First-principles data

Compound; Space group; Method; Result; measured
La8O10F3; R-3m; r²SCAN; E_f -3.8 eV per atom; -
monoclinic Cu2SiO3; C2/c; r²SCAN; mean atomic volume 13 A^3/atom; -
monoclinic Hf2TiO6; P21/c; r²SCAN; "modulus of rigidity 67 GPa; Young's modulus (Y) 176 GPa"; -
trigonal Ti4Pt2B9; P3m1; r²SCAN; "energy relative to competing phases 62 meV per atom; E_coh 6.61 eV per atom"; -
tetragonal Ba3Sc2Cr2As2O5; I4/mmm; r²SCAN; net spin moment 0.0 μB per atom; -
monoclinic Be13BCl5F24; Cm; r²SCAN; "density 2.04 g/cm3; E_coh 5.05 eV per atom"; -
tetragonal Li2SrGeS4; I-42m; HSE; "theoretical direct gap E_g^dir 3.24 eV; bandgap calculated with spin–orbit coupling (SOC) 3.24 eV; density 2.99 g/cm3; energy relative to competing phases -30 meV per atom"; band gap = 3.75 eV (powder, optical absorption edge), band gap = 3.75 eV (tetragonal), density = 3.027 g/cm³ (tetragonal, calculated from X-ray cell)
orthorhombic LiSi2N3; Cmc21; DD-r2SCANH; theoretical VBM–CBM gap 7.6 eV; band gap = 6.4 eV (powder)
NaSnSi3P4; C2/m; r2SCAN+rVV10; mean atomic volume 22 A^3/atom; -
Li6Zn2P; P-3m1; r²SCAN; E_f -0.4 eV per atom; -
tetragonal Pb2ZrO4; P42/mbc; r²SCAN; m_e* 0.53 m_0; -
trigonal BaBe2As2; P-3m1; r2SCAN+rVV10; K_0 66 GPa; -